Computed values

formula & space group & system & method & remark & result & measured \\
\hline
Sc3Co2Ge3 & Cmcm & - & DFT (LDA) & - & mean density of states in a window of roughly ±0.4 eV centred on EF 0.694 states/eV per atom & - \\
Al2 B2 N3 P1 & Pmm2 & under 1 GPa pressure & rev-vdW-DF2 & - & theoretical band gap Eg 1.50 eV & - \\
Al1 Ga1 S6 Sc2 & R3 & uniaxial strain ∥ [0001]: -1% & DFT-PBEsol & - & elastic strain energy 0.525 meV atom⁻¹; uniaxial stress (+ tensile, − compressive) -0.883 GPa & - \\
Pt2Pd2GeSi3 & Pm & - & DFT-PBEsol & - & ΔHf -0.63 eV atom⁻¹ & - \\
germanium dioxide & C2/m & in the unit cell of TiO2 & HSE03 & - & theoretical band gap Eg 1.88 eV & unstrained GeO2 (amorphous): optical gap = 5.63 eV \\
Mo1 Te4 W1 & P-6m2 & - & rev-vdW-DF2 & - & bulk modulus K 40 GPa & - \\
Cd1 Ga4 O8 Zn1 & F-43m & -3.6% (110) biaxial strain & SevenNet-l3i5 (machine-learned potential) & - & volume per atom 11.0 Å³/atom & - \\
iron chromite & Fd-3m & -1% (001) biaxial strain & DFT-PBEsol & - & density 5.303 g/cc; average nearest-neighbor distance 1.949 Å; shortest center-to-vertex distance in the Fe coordination polyhedron 1.940 Å; distance from iron to the furthest atom in its first coordination sphere 1.940 Å; relative change in the (001) interplanar spacing 1.156 % & unstrained FeCr2O4 (chromite, spinel, Fd-3m): density = 5.1 g/cm³ (natural mineral, usually contains some Mg and Al) \\
Ba1 Ca1 O6 Zr2 & Pmm2 & - & r2SCAN+rVV10 & doubtful: it includes the strain energy of another functional's geometry & ΔHf -3.63 eV atom⁻¹ & - \\
Cu2 O6 Te1 V2 & C2/m & - & DFT (r2SCAN) & - & largest local spin magnetic moment μ_spin 1.930 μB & - \\
Fe3 Ni2 & P4/mmm & +2.4% (001) biaxial strain & EAM (force field) & doubtful: it relaxed to a cell whose proportions differ from the given one's by over 8% & elastic strain energy 2.910 meV atom⁻¹; mean biaxial stress (tension positive) 1.714 GPa & - \\
wurtzite magnesium telluride & P6_3mc & - & PBE+D3(BJ) & - & volume per atom 33.0 Å³/atom & volume = 33.00 Å³/atom (diffraction) \\